Calculated properties

| crystal | space group | system | theory | remark | result | measured |
|---|---|---|---|---|---|---|
| Rb | Im-3m | - | DFT-PBEsol | - | volume 85 Å³/atom | volume = 88.23 Å³/atom (77 K, diffraction) |
| Te5Se | P1, triclinic | - | DFT-PBEsol | - | energy of mixing from Te and Se in the P3121 structure -3.060 meV/atom | - |
| PtZrSe2Te2 | Pm, monoclinic | - | r²SCAN+rVV10 | - | density of states within about 0.2 eV of the Fermi level 0.128 states/eV per atom | - |
| Sn3CuAu2 | P-3m1, trigonal | - | PET-OMAD-S (machine-learned potential) | - | elastic constant C44 31.97 GPa | - |
| CdHg2Te3 | C2 | - | DFT-r2SCAN | - | lattice constant a 7.826 Å; lattice constant b 4.801 Å; lattice constant c 10.50 Å | - |
| cuprite-type silver oxide (111) surface | Pn-3m, cubic | film thickness 5.4 Å | HSE06+D3(BJ)-ATM | - | calculated smallest direct gap 1.670 eV | Ag2O (Pn-3m): band gap = 1.46 eV (p-type) |
| ordered K1.5Rb0.5NiO2 | Amm2, orthorhombic | - | DFT-r2SCAN | doubtful | mean electron mass 8.38 m_e | - |
| ordered WGe0.5Si1.5 | - | film, in (010) orientation,, ~12 Å slab cut parallel to the {110} planes of the tetragonal parent structure | DFT-PBEsol | - | work function 4.5 eV | - |
| LiAg2 | P2/m | neutral Ag vacancy (next to 10 Ag and 2 Li), 24-atom cell | BLYP | - | density of states within about 0.4 eV of the Fermi level 0.271 states/eV per atom | - |
| BiInTe3 | C2/m | - | PBE+D3(BJ) | - | calculated band gap 0.0 eV | - |
| Sn3Ge3N8 | R3 | neutral N vacancy (next to 2 Ge and 1 Sn), 28-atom cell, from the pure elements | PET-OMat-S (machine-learned potential) | - | defect formation energy 1.1 eV | - |
| MgZnO2 | Pmmn | (010) surface, 6.4 Å film | HSE06@PBE | - | electron affinity 2.6 eV | - |
| AuAg | R-3m | - | SevenNet-0 (machine-learned potential) | - | volume 18 Å³/atom | - |
| WPI | P6_3mc, hexagonal | - | PBE+D3(BJ) | - | energy of formation 0.0 eV/atom | - |
| MgZn2-type Re2Y (10-10) surface | - | film thickness 14.1 Å | DFT-r2SCAN | - | density of states within about 0.2 eV of the Fermi level 0.681 states/eV per atom | - |
| CoMnSi (001) surface | Pnma, orthorhombic | film thickness 10.2 Å | DFT-PBEsol | - | net moment 1.2 μB/atom | - |